Calculated properties

CdHgSSe in P3m1, -0.8% uniaxial strain along [0001]
functional: DFT-PBEsol
remark: without LO-TO splitting
highest Γ-point phonon frequency: 259 1/cm

tetragonal hafnium tin oxide (HfSnO4) in P-4m2, at 3 gigapascals
functional: CHGNet 0.3.0 (machine-learned potential)
average volume per atom: 11.4 Å³/atom

orthorhombic CsRbSiBrI5 in Imm2, +2.4% isotropic strain within the (001) plane
functional: DFT-PBEsol
strain energy: 1.700 meV atom⁻¹
average in-plane normal stress (+ tensile, − compressive): 0.287 GPa

cubic Si in I-43m, at 1 gigapascals
functional: GLLB-SC
effective mass of electrons: 0.51 m0
experimental value: Si (phase not stated) at ambient pressure: electron mass 0.19 m_e (smallest effective mass)

BaNaZn2Ge2 in P-6m2
functional: MACE-MPA-0 (machine-learned potential)
remark: doubtful: it relaxed to a cell whose proportions differ from the given one's by over 8%
single-crystal elastic constant C44: 22.83 GPa

hexagonal intermetallic Cu2SnBi in P-6m2
functional: DFT-PBE
(ρλ)_c: 12.02 10⁻¹⁶ Ω m²

NbSiC2 in P3m1
functional: PET-MAD-S 1.6 (machine-learned potential)
average volume per atom: 12.3 Å³/atom

C15 Au2Na
functional: PET-OMAD-S (machine-learned potential)
average volume per atom: 19.7 Å³/atom
experimental value: volume 20.16 Å³/atom (diffraction)

cubic platinum palladium silicide (PtPdSi) in F-43m, +3% isotropic strain within the (001) plane
functional: DFT-PBEsol
DOS within ~0.2 eV of EF: 0.397 states/eV per atom
average Fermi velocity: 7.610 10⁵ m/s
average in-plane normal stress (+ tensile, − compressive): 7.752 GPa

orthorhombic In4PAs2Sb in Pmm2
functional: DFT-PBE
lattice parameter along the a axis: 4.406 angstrom
unit cell dimension b: 8.849 angstrom
unit-cell parameter c: 6.233 angstrom
ρ: 5.207 g/cc
average nearest-neighbour interatomic distance: 2.658 angstrom

hexagonal terbium manganese germanide (TbMn6Ge6) in P6/mmm
functional: DFT-PBE
remark: 4f levels left out
calculated Eg sampled on the k-grid (possibly larger than the full-zone gap, set to 0 when less than 0.1 eV): 0.00 eV

ordered W0.5Mo0.5Se2, 2D slab
functional: r2SCAN+rVV10
calculated VBM–CBM gap: 1.57 eV

rhombohedral ordered CdSe0.2Te0.8 in R3m, -1.6% isotropic strain within the (0001) plane
functional: DFT-PBEsol
ε⊥ (normal to the (0001) plane): 1.380 %

Fe2AlB2 MAB phase
functional: DFT-PBE
lattice parameter along the a axis: 2.916 angstrom
unit cell dimension b: 11.02 angstrom
unit-cell parameter c: 2.852 angstrom
ρ: 5.811 g/cc
average nearest-neighbour interatomic distance: 2.011 angstrom
experimental value: a = 2.923, b = 11.046, c = 2.875 Å (diffraction, on the paper's own axes)

SiO2 in P6222
functional: DFT-PBE
calculated VBM–CBM gap: 5.66 eV
experimental value: SiO2 (phase not stated): band gap 8.8 eV

Li2AgAl in Fm-3m
functional: DFT-PBEsol
average volume per atom: 14.7 Å³/atom
experimental value: Li2AgAl (F-43m): volume 16.00 Å³/atom (diffraction)

trigonal In2AlAsSb2 in P3m1
functional: PET-OMat-S (machine-learned potential)
average volume per atom: 32.0 Å³/atom

tetragonal La2MoSbSe2 in P-4m2
functional: LDA (VWN)
DOS within ~0.2 eV of EF: 0.851 states/eV per atom

orthorhombic zirconium tungsten oxide (ZrWO5) in Pmn21, +3.6% isotropic strain within the (010) plane
functional: HSE06@PBE
remark: doubtful: the cell's symmetry or starting geometry may have kept it from a lower structure
calculated VBM–CBM gap: 1.87 eV

orthorhombic cobalt gold silicide (CoAuSi2) in Pmn21
functional: DFT-PBE
longest center-to-vertex distance in the Si coordination polyhedron: 2.722 angstrom

orthorhombic SnPbZrTiO6 in Pmm2
functional: MACE-MPA-0 (machine-learned potential)
remark: doubtful: it relaxed to a cell whose proportions differ from the given one's by over 8%
average volume per atom: 15.1 Å³/atom

ZrTi3Si8 in Amm2
functional: DFT-r2SCAN
ρ: 4.275 g/cc
average nearest-neighbour interatomic distance: 2.503 angstrom
lattice parameter along the a axis: 7.177 angstrom
unit cell dimension b: 3.575 angstrom
unit-cell parameter c: 13.91 angstrom
average nearest-neighbor distance at the 10-coordinate Zr site: 2.760 angstrom

Ca2LaCP in P4mm, at 2 GPa
functional: DFT-r2SCAN
DOS within ~0.2 eV of EF: 0.059 states/eV per atom

orthorhombic intermetallic FeCoPtNi in Pmmm
functional: PW91
net magnetization: 1.36 μ_B/atom
experimental value: FeCoPtNi (alloy, Fm-3m): saturation moment per atom 1.452 μB (50 K, isothermal magnetization)